- rhombohedral Al4AsGaSb4 (11-20) (R3m), 6.4 Å film: HISS calculated direct gap Eg,dir 0.937 eV
- monoclinic As4Ga2In3Sb (010) (Cm), 6.4 Å film: HISS calculated direct gap Eg,dir 1.453 eV
- tetragonal B2Ca2O7Si (P-42_1m): optB88-vdW calculated direct gap Eg,dir 6.061 eV
- vacancy-ordered double perovskite cesium tellurium bromide (111), 6.3 Å film: HSE06 calculated direct gap Eg,dir 3.244 eV
- trigonal AlInPSb (11-20) (P3m1), 8.5 Å film: HSE06@PBE calculated direct gap Eg,dir 1.848 eV
- rhombohedral copper tin chloride Cu2SnCl6 (R-3), free-standing 2D crystal, 1 layer: MGGAC (remark: doubtful: the run may have ended in a false, metastable or unconverged electronic or spin state) calculated direct gap Eg,dir 1.430 eV
- rhombohedral Al4CdSSb4 (11-20) (R3m), 6.5 Å film: PBEsol calculated direct gap Eg,dir 0.263 eV
- monoclinic Pb3SSe2 (P2_1/m): HSE06 calculated direct gap Eg,dir 0.829 eV
- monoclinic cesium thallium arsenide Cs2TlAs (P2_1/m): HSE06 calculated direct gap Eg,dir 0.473 eV
- tetragonal rubidium sodium selenide RbNaSe (100) (P4/nmm), 9.6 Å film: HSEsol calculated direct gap Eg,dir 2.571 eV
- LaZnPS (R-3m), (11-20) surface, 4.3 Å film: HISS calculated direct gap Eg,dir 2.822 eV
- tetragonal rubidium silver gold hydride Rb2AgAuH6 (100) (I4/mmm), 5.8 Å film: PBEsol calculated direct gap Eg,dir 2.831 eV
- arsenopyrite-type rhodium diphosphide (100), 10.6 Å film: HISS calculated direct gap Eg,dir 0.425 eV
- BaPdO3 (P63mc): PBEsol calculated direct gap Eg,dir 1.723 eV
- tetragonal magnesium sulfate (110) (I4_1/amd), 9.3 Å film: HSE06 calculated direct gap Eg,dir 7.119 eV
- orthorhombic Cd5S3Te2 (100) (Imm2), 6.5 Å film: HSE06 calculated direct gap Eg,dir 2.506 eV
- orthorhombic B2C2Mg (001) (Pnnm), 9.7 Å film: HSE06 calculated direct gap Eg,dir 2.127 eV
- orthorhombic barium triselenide (001) (Cmcm), 5.8 Å film: HSE06 calculated direct gap Eg,dir 1.786 eV [expt.: bulk BaSe3 (P-421m): smallest direct gap 1.7 eV (powder, optical absorption edge)]
- hexagonal yttrium lutetium scandium oxide Y2LuScO6 (11-20) (P-6m2), 7.2 Å film: HSE06 calculated direct gap Eg,dir 4.121 eV
- rhombohedral beryllium mercury sulfide BeHgS2 (11-20) (R3m), 9.3 Å film: LDA+SOC calculated direct gap Eg,dir 1.353 eV
- trigonal Al2AsGa2P3 (11-20) (P3m1), 7.8 Å film: r2SCAN+D4 calculated direct gap Eg,dir 2.140 eV
- orthorhombic AsIn2P (100) (Pca2_1), 3.6 Å film: HSE06 calculated direct gap Eg,dir 2.642 eV
- tetragonal GeHgRb2Se4 (100) (I-4), 7.7 Å film: HSE06 calculated direct gap Eg,dir 2.326 eV
- monoclinic SSc4Te5 (010) (C2/m), 7.8 Å film: MS-B86bl calculated direct gap Eg,dir 0.408 eV
- monoclinic Ga8Se5Te3 (Cm), free-standing 2D crystal, 1 layer: HSE06+D3 calculated direct gap Eg,dir 2.327 eV
- Hf2CN4 (P-3m1), (10-11) surface, 8.5 Å film: HISS+SOC calculated direct gap Eg,dir 4.620 eV
- orthorhombic HLiTe (Pmc2_1): HSE06 calculated direct gap Eg,dir 2.841 eV
- SrBi2O6 (P-31m): HSE06@PBE calculated direct gap Eg,dir 2.897 eV
- tetragonal sodium gallium iodide Na3GaI4 (100) (I4/mmm), 12.8 Å film: HSE12 calculated direct gap Eg,dir 3.486 eV
- orthorhombic potassium platinum antimonide K2PtSb2 (100) (Cmcm), 13.8 Å film: HSE06 (remark: doubtful: the cells may differ in a second way, such as a distortion that only some of them made, so their differences needn't come from the stated change) calculated direct gap Eg,dir 1.375 eV
- orthorhombic Cs2PdBi2 intermetallic (Cmcm): HSE06 calculated direct gap Eg,dir 1.279 eV
- antiferroelectric sodium cyanide (001), 14.6 Å film: LDA calculated direct gap Eg,dir 4.161 eV